| compound | space group | case | theory | remark | result | experiment |
|---|---|---|---|---|---|---|
| orthorhombic PbBr$_2$ | Pnma, No. 62 | atomically thin sheet, 2 layers thick | LDA | - | electron affinity 4.66 eV | - |
| SrCeO3 | P3m1 | (11-20) surface, 3.9 Å film | PBE | - | calculated band gap 1.91 eV | - |
| tetragonal LaSi$_2$NbO$_8$ | I$\bar{4}$m2, No. 119 | - | PBEsol | - | volume 11.8 Å³/atom | - |
| alpha-Bi$_2$Mg$_3$(11$\bar{2}$0) slab | - | 7.1 Å slab | revPBE+D3(BJ) | - | surface energy 0.86 J/m2 | - |
| rhombohedral GaCuS$_2$ | R$\bar{3}$m, No. 166 | - | r2SCAN | - | density of states within about 0.4 eV of the Fermi level 0.317 states/eV per atom | - |
| rhombohedral InSbSTe$_2$ | R3m, No. 160 | atomically thin sheet, 3 layers thick | PBE+D3(BJ) | doubtful | electron affinity 4.82 eV | - |
| rhombohedral GaScY$_2$N$_4$ | R3m, No. 160 | - | PBEsol | - | calculated band gap 0.50 eV | - |
| 2H-SiGe(10$\bar{1}$0) slab | - | film thickness: 6.8 Å, termination: H | PET-MAD-S 1.6 (machine-learned potential) | - | surface energy relative to the bulk and H2 molecules 0.279 J/m² | - |
| orthorhombic ZrHfGe$_2$Si$_2$ | F222, No. 22 | - | PBE | - | density of states within about 0.4 eV of the Fermi level 0.318 states/eV per atom | - |
| orthorhombic WCoP | Pnma, No. 62 | - | PBEsol | - | formation energy -0.56 eV/atom | - |
| monoclinic GeSiN$_2$O(010) slab | Cm, No. 8 | 7.5 Å slab | r2SCAN+rVV10 | - | ionization energy 6.75 eV | - |
| trigonal SnSi$_3$C$_2$Ge$_2$ | P3m1, No. 156 | neutral germanium vacancy (VGe) (site 1 of 2), 32 atoms per supercell, pure elements as reference | PBEsol | doubtful | formation energy 1.13 eV | - |
| triclinic AlGa$_5$As$_6$ | P1, No. 1 | neutral arsenic-on-gallium antisite defect (AsGa) (site 3 of 5), 24 atoms per supercell, pure elements as reference | PBE | doubtful: it includes the strain energy of another functional's geometry | formation energy 1.98 eV | - |
| rhombohedral InBiSe$_2$Te | R3m, No. 160 | atomically thin sheet, 3 layers thick | PBEsol | doubtful | electron affinity 4.90 eV | - |
| trigonal Al$_6$SbAs$_5$(10$\bar{1}$0) slab | P31m, No. 157 | 12.2 Å slab | HSE06@PBE | - | calculated band gap 1.98 eV | - |
| TiO$_2$(B) | C2/m, No. 12 | (001) surface, 12.5 Å slab | LDA | - | electron affinity 4.83 eV | TiO2 (rutile, P42/mnm): electron affinity = 3.9 eV (approximate) |
| cubic W$_3$MoO$_{12}$ | Im$\bar{3}$m, No. 229 | - | r2SCAN | - | formation energy -2.19 eV/atom | - |
| trigonal FeMnTe$_2$ | P$\bar{3}$m1, No. 164 | - | PBE | - | formation energy -0.03 eV/atom | - |
| AlSnN2Br | I-4m2 | - | PBEsol | - | volume 15.5 Å³/atom | - |
| γ-Si$_3$N$_4$ | Fd$\bar{3}$m, No. 227 | - | PBEsol | - | formation energy -1.18 eV/atom | formation enthalpy = -776 kJ/mol (powder, oxide melt drop solution calorimetry) |
| tetragonal Al$_2$Ga$_3$As$_3$Sb$_2$(100) slab | I$\bar{4}$m2, No. 119 | 6.3 Å slab | SCAN | - | work function 4.98 eV | - |
| monoclinic AlIn$_4$As$_2$Sb$_3$(010) slab | Cm, No. 8 | 8.9 Å slab | PBE+D3(BJ) | - | ionization energy 4.63 eV | - |
| chalcopyrite CuBS$_2$ | - | beryllium substitutional on boron (BeB), site fraction 1/8 | r2SCAN | - | substitution energy -1.15 eV | - |
| CdZnSSe | P3m1 | (11-20) surface, 8.2 Å film | revPBE | - | electron affinity 3.93 eV | - |
| 2H-MoS$_2$ | - | tungsten substitutional on molybdenum (WMo), site fraction 1/8 | HSEsol | doubtful: the step to a band edge, which was taken from another method's bands, may not hold here | calculated widest gap near the Fermi level 1.328 eV; calculated gap between filled and empty levels 1.328 eV | - |
| LiMgPtSn | F-43m | Zn substituting for Mg, 1 in 8 | TPSS | doubtful: it includes the strain energy of another functional's geometry | substitution energy 0.60 eV | - |
| Al2AsSb | R3m | (11-20) surface, 6.3 Å film | PET-OMat-S (machine-learned potential) | - | surface energy 0.59 J/m2 | - |
| monoclinic Al$_3$Ga$_3$N$_4$P$_2$ | Cm, No. 8 | - | PET-OMat-S (machine-learned potential) | - | formation energy -0.61 eV/atom | - |
| NbMo3Se8 | Pmm2 | - | optB88-vdW | doubtful: it includes the strain energy of another functional's geometry | formation energy -0.72 eV/atom | - |
| triclinic PtPdGe | P1, No. 1 | neutral platinum vacancy (VPt) (site 1 of 3), 27 atoms per supercell, pure elements as reference | PET-OMat-S (machine-learned potential) | - | formation energy 0.57 eV | - |
| CuPt-ordered AlInP$_2$ | R3m, No. 160 | - | PET-MAD-S 1.6+D3(BJ) (machine-learned potential) | - | volume 22.7 Å³/atom | - |
| LiSbSe2 | - | sheet | PBE+D3(BJ) | - | electron affinity 4.39 eV | - |